First-principles data

At the r2SCAN+SOC level, substitutional platinum on the tantalum site (site 2 of 2) in orthorhombic TaIr (space group Pmma, no. 51) (1 out of 12) shows a DOS within ~0.4 eV of EF of 0.675 states/eV per atom.
According to HSE06, the (110) surface of Zr3Zn4In2 (space group C2/m) (7.9 Å film) has a workfunction of 4.21 eV.
At the r2SCAN level, the orthorhombic CrMoAs2 (110) surface (space group Pmc2_1, no. 26) (11.6 Å thick) (remark: doubtful) shows a DOS within ~0.2 eV of EF of 0.553 states/eV per atom, a DOS spin polarization near EF of 35.04 % and a largest local magnetic moment (spin contribution) of 2.690 μB.
At the HSE06 level, substitutional copper on the zinc site (site 1 of 3) in trigonal Cd2HgZn3S6 (space group P3m1, no. 156) (1 out of 12) (remark: doubtful) shows a total magnetic moment per cell of 0.000 μB and a largest local magnetic moment (spin contribution) of 0.036 μB.
According to r2SCAN+D3(BJ), a sheet of triclinic AgC2S2O6F6 (space group P-1, no. 2) (2 layers thick) has a cleaving energy of 0.11 J m⁻².
According to r2SCAN+SOC, the monoclinic Sr3RuC4 (010) surface (space group C2/m, no. 12) (3.7 Å thick) (remark: doubtful: it includes the strain energy of another functional's geometry) has a γ_surf of 0.85 J m⁻².
At the HSE06 level, the hexagonal ScPtNiGa (11-20) surface (space group P-6m2, no. 187) (4.1 Å thick) shows a DOS within ~0.2 eV of EF of 0.490 states/eV per atom.
At the HSE06 level, substitutional aluminum on the silicon site in monoclinic Na2In2SiS6 (space group Cc, no. 9) (1 out of 4) shows a theoretical largest gap near EF of 1.786 eV, a theoretical highest occupied to lowest unoccupied eigenvalue gap of 1.621 eV, a total magnetic moment per cell of 1 μB and a largest local magnetic moment (spin contribution) of 0.347 μB. Measurements on undoped Na2In2SiS6 (monoclinic, Cc) find a band gap of 3.27 eV.
According to vdW-DF-C09, monoclinic Sr2SCl2 (space group C2/m, no. 12) has a bulk modulus K of 28 GPa.
At the HSE06 level, Al substituting for In in In2Ga2P3As (space group Amm2) (1 in 8) (remark: doubtful: it includes the strain energy of another functional's geometry) shows a substitution energy E_sub of -0.76 eV.
According to r2SCAN, BaSr3PBr5 (space group Imm2) has a V/N of 35.3 Å³ per atom.
At the LDA level, double perovskite Sr2CoMoO6 (space group I4/m, no. 87) (remark: doubtful: it includes the strain energy of another functional's geometry) shows a heat of formation of -2.58 eV/atom. In the lab, it shows a formation enthalpy of -2423 kJ/mol (powder, 298.15 K, drop solution calorimetry).
At the r2SCAN+rVV10 level, substitutional calcium on the copper site in orthorhombic SrCu2O3 (space group Cmmm, no. 65) (1 out of 12) shows a substitution energy E_sub of -3.80 eV.
According to PBEsol, the tetragonal Sr5AgZn4 (101) surface (space group P4/mmm, no. 123) (3.7 Å thick) has a workfunction of 2.98 eV.
According to r2SCAN, K3Au3As2 (space group R-3m) has an a of 6.141 Å and a unit cell dimension c of 20.32 Å.
At the r2SCAN level, the tetragonal Cu4Zn5 (110) surface (space group I4/mmm, no. 139) (11.2 Å thick) shows a theoretical band-gap energy of 0.00 eV.